Hf-Al-Mn compound HfAl₂Mn₃ (P4/mmm), +5.4% shear deformation between [100] and [001] by DFT (PBEsol) -> DOS near EF (about ±0.2 eV) 0.869 states/eV per atom, electron spin polarization in an energy window around EF -70.70 %, largest on-site spin moment 2.001 μB, energy difference ΔE with respect to the unstrained lattice 11.04 meV per atom, τ_shear 4.766 GPa
In3GaS3Se3 (R3) by HSE06 hybrid DFT -> calculated band-gap energy 0.39 eV
InAl4P3As2 (I-4m2) by DFT-LDA -> lowest ω_opt(Γ) (< 0 if imaginary) 54.99 cm⁻¹
lithium hafnium sulfide (Li₄HfS₄) (I4̄2m) by r2SCAN meta-GGA -> lowest ω_opt(Γ) (< 0 if imaginary) 119.8 cm⁻¹
Hf-Ti-Au compound HfTiAu₂ (P4mm), -2.25% biaxial strain in (001), no Poisson relaxation by DFT (PBEsol) -> lowest ω_opt(Γ) (< 0 if imaginary) 111.4 cm⁻¹
Fr2LiScBr2Cl4 (I4/mmm) by AM05 -> calculated direct gap Eg,dir 3.453 eV
GaBiSbInO6 (R3), at 2 GPa by HSE06 hybrid DFT -> calculated band-gap energy 4.32 eV
Ti-Nb-Co compound Ti₄NbCo₅ (P4/mmm) by SevenNet-0 (machine-learned potential) -> atomic volume 13.5 Å^3/atom
LiAg2NbSe3S (Cm) by DFT (PBEsol) -> B0 19 GPa
Fe-Co-Mn-Ni compound Fe₂CoMn₂Ni (P4mm) by PBEsol+DMFT -> largest screened d-shell local moment in the paramagnetic phase 3.270 μB, largest instantaneous d-electron local moment 3.511 μB
cerium iron germanide (CeFeGe₃) (I4mm), under 5 GPa by r2SCAN+rVV10 (remark: doubtful: the average over energy may be far from the value at the Fermi level itself, and can even change the other way) -> DOS near EF (about ±0.2 eV) 0.767 states/eV per atom
Sc-Ni-Zn compound Sc₃Ni₂Zn (P4/mmm), +2.4% equibiaxial strain in (100) by r2SCAN meta-GGA -> lowest ω_opt(Γ) (< 0 if imaginary) 90.87 cm⁻¹
lanthanum iron silicide (LaFeSi₃) (I4mm) by HSE06 hybrid DFT -> B0 123 GPa
Ag9Au (P4/mmm) by PET-OMat-S (machine-learned potential) -> ΔHf -0.02 eV/atom
calcium hafnium zirconium antimonide (Ca₂HfZrSb₄) (P2/m) by MACE-MPA-0 (machine-learned potential) -> lowest ω_opt(Γ) (< 0 if imaginary) 55.58 cm⁻¹
Mg-Ag compound MgAg₃ (P6₃/mmc) by EAM (force field) -> atomic volume 18.3 Å^3/atom [experiment: MgAg3 (Pm-3m): volume 17.34 Å³/atom (diffraction)]
4H-SiC (P6₃mc), -3.6% equibiaxial strain in (0001) by DD-RSH-CAM -> calculated band-gap energy 3.07 eV [experiment: unstrained SiC (4H, P63mc): band gap 3.26 eV (indirect)]
M'-LuTaO4 (P2/c) by DFT (PBEsol) -> VRH shear modulus G 70.99 GPa, modulus of elasticity (Hill average) 183.6 GPa, Poisson's ratio (Voigt–Reuss–Hill average) 0.293, polycrystalline longitudinal sound velocity 4.965 km s⁻¹, polycrystalline transverse sound velocity 2.684 km s⁻¹
Ta-Co-Ir-Al compound TaCoIrAl (Pmmm) by DFT (PBEsol) -> DOS near EF (about ±0.2 eV) 0.734 states/eV per atom, mean carrier speed at the Fermi energy 3.525 10⁵ m/s, electron spin polarization in an energy window around EF 22.37 %, largest on-site spin moment 0.510 μB
Cs₂KRbPt₂C₄ (Cm) by DFT-LDA (remark: doubtful) -> CBM effective mass 0.36 m_0
gallium bismuth sulfide (GaBiS) (C2/m) by r2SCAN+D3(BJ) -> atomic volume 27.1 Å^3/atom
In4Se3S (R3m), +1% uniaxial strain along [11-20], other dimensions held by r2SCAN+D3(BJ) (remark: without LO-TO splitting) -> top zone-centre optical mode 264 cm⁻¹
lutetium zinc carbide (Lu₂ZnC) (P6₃/mmc), constrained to the Sc₂ZnC lattice by r2SCAN meta-GGA -> mean NN distance 2.498 Å, ⟨d⟩ from the Lu site to its 3 NNs 2.322 Å
W-Ru-Ni compound WRu₂Ni (P4/mmm), uniaxial strain ε = -1% along [001] by MACE-MPA-0 (machine-learned potential) -> lowest ω_opt(Γ) (< 0 if imaginary) 118.3 cm⁻¹
calcium niobium oxide (CaNb₂O₆) (C2/m) by G0W0+BSE -> exciton binding energy (lowest direct state) 0.989 eV, excitation energy of the lowest-lying bright excitonic state 4.960 eV, n at 589 nm including e–h interaction 2.067 [experiment: CaNb2O6 (fersmite, Pbcn): refractive index 2.08 (at 589 nm, middle principal value, natural mineral, about 6 wt% rare-earth oxides and 2 wt% TiO2)]
Co4Ni (Immm) by PET-OMat-S (machine-learned potential) -> atomic volume 10.8 Å^3/atom
lithium zinc gallium selenide (LiZn₂GaSe₄) (I4̄2m) by DFT (PBEsol) -> directionally averaged hole effective mass (harmonic mean) 0.343 m_0, VRH shear modulus G 22.75 GPa, modulus of elasticity (Hill average) 59.56 GPa, C11 70.57 GPa, C12 40.36 GPa
Mg-Cd-Zr-Zn compound MgCdZr₂Zn₂ (Imma) by AM05 -> DOS near EF (about ±0.4 eV) 0.552 states/eV per atom
half-Heusler TiNiSb by DFT (PBEsol) -> electron-phonon coupling constant λ 0.534, electron mean free path at 300 K 2.227 nm
Sc-Cu-Ru-Rh compound Sc₈CuRuRh₂ (I4/mmm) by SOGGA11 -> atomic volume 21.2 Å^3/atom
Cd3TiRh4 (P4/mmm) by AM05 -> atomic volume 15.5 Å^3/atom
Hg2Ge2Sb3As (C2) by DFT (PBEsol) -> DOS near EF (about ±0.2 eV) 0.074 states/eV per atom